Computed values

formula	symmetry	case	method	result	observed
Cl2 Pu1	P42/mnm, tetragonal	-	r2SCAN+rVV10	magnetic moment per atom 2.00 μ_B/atom	-
VO2(OH)	Cc	-	r2SCAN meta-GGA	formation energy from the elements -1.99 eV per atom	-
Cu1 Lu1 Si1	P-6m2, hexagonal	-	PBEsol, harmonic	lowest non-acoustic phonon frequency at Γ using the PBEsol functional (negative values denote imaginary modes) 136 cm-1; ω_max(Γ) (PBEsol, no NAC) 356 cm-1; PBEsol-calculated frequency of the lowest-lying cell-doubling phonon (negative for an unstable mode) -30 cm-1; most negative imaginary-mode wavenumber calculated with the PBEsol functional (0 if none) -30 cm-1; upper edge of the PBEsol phonon spectrum 368 cm-1	-
YNi2In3Te2	P-3m1	-	the learned potential PET-OMATPES, at its own relaxed structure and not DFT's	volume after relaxation with a machine learning potential 26.42 Å3/atom; MLFF-predicted E_form after MLFF relaxation -0.526 eV per atom; formation energy with respect to competing phases, with relaxations and energies from the same ML interatomic potential 187 meV/atom	-
SeO2	P41	-	r2SCAN+rVV10	magnetic moment per atom 0.00 μ_B/atom	-
InS (indium monosulfide)	P4122, tetragonal	-	r2SCAN+rVV10, averaged at 300 K	direction-averaged hole mass 0.35 mₑ	-
Cd1 In2 Lu1	P4/mmm, tetragonal	-	phonons alone in PBEsol, at 300 K	300 K mean free path of conduction electrons 16.6 nm	-
Nb1 S4 Sc1	P2, monoclinic	-	r2SCAN meta-GGA	volume 22.4 Å3/atom	-
Mo2 O8 Rb1 Sb1	Pcca, orthorhombic	-	r2SCAN+rVV10	crystallographic density Dx 4.57 g cm⁻³; ΔE vs. competing phases 41 meV/atom; atomization energy per atom 5.23 eV per atom	-
Cl5 Li2 Pd1	C2/m, monoclinic	-	r2SCAN+rVV10	volume 20.2 Å3/atom	-
Mg1 O4 Te1	Cmmm, orthorhombic	-	r2SCAN, averaged at 300 K	direction-averaged hole mass 1.68 mₑ	-
As1 Cu1 Si1 Zr1	P4/nmm, tetragonal	-	r2SCAN+rVV10	magnetic moment per atom 0.00 μ_B/atom	-
Ac1 H1 Sn1 Zn1	P3m1, trigonal	-	r2SCAN, averaged at 300 K	direction-averaged hole mass 0.14 mₑ	-
Bi4Re2O13	P-1	-	r2SCAN, of the electrons alone, at long wavelengths	optical anisotropy Δn 0.086; optical index n 2.127	-
Ni2 Y1 Zn1	Fm-3m, cubic	-	r2SCAN, from the optical spectrum	free-carrier plasma frequency ωp 6.05 eV	-
Tl2Te2Br	I4/mmm	-	r2SCAN+rVV10	minimum plasma energy over polarizations 0.15 eV; flat-surface solar absorptance 41 %; −Re(ε)/Im(ε) at a wavelength of 633 nm 0.61; reflectance R at λ = 633 nm 67 %; difference in reflectivity between polarization directions at a wavelength of 633 nm 59 points	-
Li1 S2 Sb1	C2/c, monoclinic	-	r2SCAN meta-GGA	magnetic moment per atom 0.00 μ_B/atom	-
Br2 N1 Nb1	Imm2, orthorhombic	-	r2SCAN+D4	calculated band gap 0.47 eV	-
Ca3 Lu2 O12 Sn3	Ia-3d, cubic	-	r2SCAN meta-GGA	calculated minimum direct energy gap 2.79 eV	-
Ag3 Au1 Ca3 P2	P-62m, hexagonal	-	r2SCAN meta-GGA	maximum magnetic moment on an individual atom 0.03 μB; magnetic polarization J 0.03 T; unsigned degree of spin polarisation at EF 3 %	-
α-tellurium dioxide	P41212, tetragonal	-	HSE06 hybrid DFT	calculated band gap 4.16 eV	optical gap = 3.69 eV (from a Tauc plot for an indirect gap, at room temperature, by diffuse reflectance, on a powder)
Cu1 O3 Ta1	R-3c, rhombohedral	temperature: 300	Boltzmann equation in PET-MAD, on a structure that the potential relaxed and DFT didn't	direction-averaged lattice thermal conductivity at 300 K from the phonon BTE with a machine-learning interatomic potential 4.46 W/m·K; maximum directional lattice thermal conductivity κ_lat at T = 300 K (BTE with MLIP force constants) 4.87 W/m·K; smallest principal value of the MLIP-based BTE lattice thermal conductivity tensor at 300 K 4.25 W/m·K; κL anisotropy (max/min) at 300 K from the phonon BTE with an ML potential 1.15; isotropic average of κl at 300 K in the absence of isotopic disorder (MLFF-based Boltzmann transport calculation) 4.46 W/m·K; avg. phonon linewidth/frequency (300 K, BTE, ML potential) 4.6 %	-
MoSi2-type Zr2Pd	I4/mmm	-	linear response in PBEsol	dimensionless e-ph coupling constant 0.42	-
Ba1 Pb2 Sb1	P4/mmm, tetragonal	-	r2SCAN+rVV10	flat-surface solar absorptance 26 %; −Re(ε)/Im(ε) at a wavelength of 532 nm 1.05; reflectance R at λ = 532 nm 72 %; T_vis (daylight, 10 nm thick film) 23 %; difference in reflectivity between polarization directions at a wavelength of 532 nm 3 points	-